First-principles data

When K₂LiP [Cmcm] is calculated with HSE06, the volume is 28.6 Å³ per atom.

When C2N2S3 (Pnma) is measured, the volume is 20.20 Å³/atom (diffraction). We ran optPBE-vdW on C₂N₂S₃ [Pnma] and found that its volume is 20.0 Å³ per atom.